DFT results

Q: What does rev-vdW-DF2 give for PbLa2I2 (lead lanthanum iodide) (R-3m)?
A: The volume is 40 Å³ per atom.

Task: estimate the DFT (r2SCAN) result for α-NaFeO2-type KBiS2.
Answer: volume 27 Å³ per atom
Measurements on it find a volume of 27.18 Å³/atom (293 K, diffraction).

Task: estimate the r²SCAN+U result for V3O7 (P21/m).
Answer: volume 14 Å³ per atom

Q: What does r²SCAN+rVV10 give for the Ba-Hg-Sn compound Ba3HgSn2 (Pmn21)?
A: The volume is 38 Å³ per atom.

Q: What does r²SCAN+rVV10 give for NiBrCl2 (P-1)?
A: The volume is 24 Å³ per atom.

Task: estimate the r²SCAN+U result for Ca3Mn2O7 (calcium manganese oxide) (Cmc21).
Answer: volume 11 Å³ per atom
In experiments on it, the volume is 11.10 Å³/atom (298 K, diffraction).

Task: estimate the r²SCAN+U result for FeHPO3 (C2/m).
Answer: volume 12 Å³ per atom

Task: estimate the r²SCAN+rVV10 result for YZnInS4 (yttrium zinc indium sulfide) (Imma).
Answer: volume 23 Å³ per atom

Q: What does r²SCAN+D4 give for Hg4O2BrF (C2)?
A: The volume is 23 Å³ per atom.

Task: estimate the DFT (r2SCAN) result for CsP2 (R-3m) (no spin).
Answer: volume 34 Å³ per atom

Task: estimate the r²SCAN+rVV10 result for KNa2Sb (potassium sodium antimonide) (Fm-3m).
Answer: volume 28 Å³ per atom

Q: What does DFT-PBE give for Th6IrZn2 (I4/m)?
A: The volume is 27 Å³ per atom.

Q: What does r²SCAN+U give for K6Ni7F21 (potassium nickel fluoride) (R-3)?
A: The volume is 13 Å³ per atom.

Task: estimate the DFT (r2SCAN) result for MnRu2P (manganese ruthenium phosphide) (Fm-3m).
Answer: volume 13 Å³ per atom

Task: estimate the DFT (r2SCAN) result for MnCN2 (R-3m).
Answer: volume 11 Å³ per atom

Q: What does r²SCAN+D4 give for Li6AcSb3 (lithium actinium antimonide) (R-3m)?
A: The volume is 22 Å³ per atom.

Task: estimate the r²SCAN+rVV10 result for RbAuBr3 (rubidium gold bromide) (I4/mmm).
Answer: volume 32 Å³ per atom
Experiment gives RbAuBr3 (C2/m) a volume of 33.93 Å³/atom (diffraction).

Q: What does r²SCAN+D4 give for HgBrCl (Pnma)?
A: The volume is 30 Å³ per atom.

Task: estimate the DFT (r2SCAN) result for Fe3Cr5S12 (P-1).
Answer: volume 18 Å³ per atom

Q: What does DFT (r2SCAN) give for Li3MnGaO4 (lithium manganese gallium oxide) (P-42c)?
A: The volume is 11 Å³ per atom.

Q: What does hybrid DFT (HSE06) give for BaGeWN4 (I-4)?
A: The volume is 18 Å³ per atom.

Q: What does DFT (r2SCAN) give for Na2IrTeO6 (R3)?
A: The volume is 13 Å³ per atom.

Q: What does DFT (r2SCAN) give for Mo2CoB2 (molybdenum cobalt boride) (P4/mbm)?
A: The volume is 10 Å³ per atom.

Task: estimate the DFT (r2SCAN) result for LaCu2Ag3H2 (Cmmm).
Answer: volume 15 Å³ per atom